Compound & Symmetry & Case & Theory & Remark & Result & lab value \\
\hline
BiSrSe2F & P4/nmm, No. 129 & sheet, 2L & rVV10 & - & cleavage energy Ecl 0.61 J m-2 & - \\
Ga6PdPtBa2 & R-3m, No. 166 & neutral palladium vacancy, 40-atom simulation cell, with respect to the elemental phases & r²SCAN & - & formation enthalpy 1.78 eV & - \\
YHf2Zr3N6 & C2/m & - & SevenNet-l3i5 (machine-learned potential) & - & ΔHf -1.73 eV per atom & - \\
Ag2Hg6BiSbO12 & R-3 & - & r²SCAN & - & density 9.274 g/cm3; mean NN distance 2.086 Å; unit-cell edge length a 9.753 Å; unit-cell edge length c 12.66 Å; mean bond length at the Sb site for 6-fold coordination 2.006 Å; mean bond length at the Bi site for 6-fold coordination 2.118 Å & - \\
Ni10CoFe & C2/m, No. 12 & - & SOGGA & doubtful: it includes the strain energy of another functional's geometry & ΔHf -0.02 eV per atom & - \\
Ru2IrCuAl2 & P4/mmm & - & PET-MAD-S 1.6 (machine-learned potential) & - & ΔHf -0.42 eV per atom & - \\
quadruple perovskite Cu3Fe4SrO12 & - & - & GGA-PBEsol & - & DOS near EF (about ±0.4 eV) 0.522 states/eV per atom; electron spin polarization in an energy window around EF -18.17 %; maximum local spin moment 2.098 μB & - \\
Al3Pt3Zr2Hf & Amm2, No. 38 & - & r²SCAN & doubtful: the cells may differ in a second way, such as a distortion that only some of them made, so their differences needn't come from the stated change & mean NN distance 2.664 Å; unit-cell edge length a 3.987 Å; cell parameter along the b axis 11.67 Å; unit-cell edge length c 6.798 Å; mean bond length at the Hf site for 11-fold coordination 2.985 Å & - \\
NbTi5 & Amm2, No. 38 & - & GGA-PBEsol & - & bulk modulus B0 123 GPa & - \\
cubic Cr2CuO4 & - & - & optB86b-vdW & - & DOS near EF (about ±0.4 eV) 0.562 states/eV per atom; electron spin polarization in an energy window around EF 97.97 %; maximum local spin moment 2.580 μB & Cr2CuO4 (Fddd): ordered moment = 2.61 μB (for Cr, 2 K, neutron powder diffraction) \\
Ca7Ba2 & P-31m, No. 162 & - & LDA & - & DOS near EF (about ±0.2 eV) 1.373 states/eV per atom & - \\
SnZnNb4C2(11-20) slab & P-6m2, No. 187 & thickness t = 4.8 Å & r²SCAN & - & work function Φ 3.94 eV & - \\
Ni4ScMg & F-43m, No. 216 & neutral nickel vacancy, cell size N_atoms = 24 & vdW-DF & - & DOS near EF (about ±0.4 eV) 0.876 states/eV per atom & - \\
Al4BaO7 & C2/c, No. 15 & neutral aluminum vacancy (site 2 of 2), 48-atom simulation cell, with respect to the elemental phases & HSE & - & formation enthalpy 13.44 eV & - \\
Sn4Rh & P4/nbm, No. 125 & - & GGA-PBEsol & without LO-TO splitting & highest Γ-point phonon frequency 177 cm^-1 & - \\
Zn3HgCd2S6 & P3m1, No. 156 & substitutional antimony impurity at the sulfur site (next to 1 Hg and 3 Zn), 1 of 18 replaced & RS-DDH & doubtful: a missing or small moment may come from starting with too little spin, or none & total magnetization of the cell 0.000 μB; maximum local spin moment 0.000 μB & - \\
CrAl4 & I4/m & (100) surface, 9.7 Å film & HSE & doubtful & work function Φ 4.48 eV & - \\
CuPt2 & - & (0001) film, thickness of about 13 Å, with substitution of the outermost Pt by Pd & PBEsol+DMFT & - & long-time d-shell moment in the paramagnet (maximum over sites) 0.047 μB; largest instantaneous d-shell moment m_inst 0.611 μB; quasiparticle mass enhancement factor m*/mb 1.028 & - \\
Tl2W9Si16 & P1, No. 1 & close dopant pair & r²SCAN & - & shortest Tl···Tl pair distance d_min 2.735 Å & - \\
Zn9Mg2Sr & C2/m, No. 12 & neutral zinc vacancy (site 2 of 3), cell size N_atoms = 36 & vdW-DF2 & - & DOS near EF (about ±0.4 eV) 0.294 states/eV per atom & - \\
IrSr4O6 & R-3c, No. 167 & - & MVS & doubtful: the run may have ended in a false, metastable or unconverged electronic or spin state & total magnetic moment per atom 0.00 μB/atom & - \\
Zn3CdCsAs3 & Pmm2, No. 25 & neutral arsenic vacancy (next to 2 Cd and 2 Zn), 32-atom simulation cell, with respect to the elemental phases & r²SCAN+rVV10 & - & formation enthalpy 1.65 eV & - \\
CoW3Mo2Ta6 & Immm, No. 71 & - & GGA-PBEsol & - & ΔHf -0.12 eV per atom & - \\
SnCu3Pt4(100) slab & I4/mmm, No. 139 & thickness t = 8.0 Å & GGA-PBEsol & doubtful & DOS near EF (about ±0.2 eV) 0.472 states/eV per atom & - \\